Simulation summary

Ca3AlN3 (C2/m); DFT (PBE); formation energy from the elements -1.0 eV/atom
NaCuSe (P63/mmc); HSE06 hybrid DFT; cell volume per atom 20 A^3/atom; vs experiment: NaCuSe (P4/nmm): volume 19.11 Å³/atom (diffraction)
Cu3Mn3O8 (R-3m); r2SCAN meta-GGA; formation energy from the elements -1.5 eV/atom
CsAu3S2 (R-3m); HSEsol; cell volume per atom 33 A^3/atom; vs experiment: CsAu3S2 (P-3m1): volume 28.11 Å³/atom (diffraction)